First-principles data

## cubic tricopper arsenide (#221)
PET-OMAD-S (machine-learned potential) results
V/N: 22.9 A^3/atom
measured: Cu3As (P-3c1): volume 13.48 Å³/atom (diffraction)

## Li4NCl (R-3m), -0.5% biaxial strain in the (0001) plane
PBEsol results
V/N: 12.2 A^3/atom

## trigonal BaScMg$_2$In$_2$ (#164)
LAK results
V/N: 30.0 A^3/atom

## cubic ordered Cs$_{0.5}$Rb$_{0.5}$VN$_2$ (#216), +1% uniaxial strain along [110]
PET-OMAD-S (machine-learned potential) results
V/N: 17.6 A^3/atom

## zircon-type lanthanum vanadate, +1% uniaxial strain along [001]
PET-OMAD-S+D3(BJ) (machine-learned potential) results
V/N: 15.1 A^3/atom
measured: unstrained LaVO4 (P21/c): volume 13.90 Å³/atom (293 K, diffraction)

## tetragonal Mg$_2$ScAg$_3$ (#123)
HSE12s results
V/N: 19.2 A^3/atom

## triclinic Y$_3$Zr$_3$Sb$_2$As$_4$ (#2)
PET-MAD-S 1.6 (machine-learned potential) results
V/N: 23.7 A^3/atom

## tetragonal ZrNbCN (#123)
PBEsol results
V/N: 11.4 A^3/atom

## orthorhombic YRhNi (#74)
PBEsol results
V/N: 15.9 A^3/atom

## orthorhombic lithium superoxide (#71)
PBEsol results
V/N: 9.0 A^3/atom
measured: LiO2 (Fm-3m): volume 8.59 Å³/atom (diffraction)

## tetragonal ordered Sc$_{0.875}$Al$_{0.125}$N (#123)
r2SCAN results
V/N: 11.1 A^3/atom

## monoclinic lead sulfide (#11), at 1.5 GPa
r2SCAN results
V/N: 28.6 A^3/atom
measured: PbS (Fm-3m) at ambient pressure: volume 25.91 Å³/atom (150 K, diffraction)

## orthorhombic ordered YSc$_{0.5}$In$_{0.5}$N$_2$ (#65), at 4 GPa
PBEsol results
V/N: 12.9 A^3/atom

## tetragonal TiNbSb (#107)
MACE-MPA-0 (machine-learned potential) results
V/N: 18.7 A^3/atom

## orthorhombic cesium lead bromide, +2.4% uniaxial strain along [100]
LDA results
V/N: 34.5 A^3/atom
measured: unstrained CsPbBr3 (Pnma): volume 39.66 Å³/atom (293 K, diffraction)

## cubic Sc$_6$Al$_2$CN (#225), +2.4% uniaxial strain along [111]
MS1 results
V/N: 18.3 A^3/atom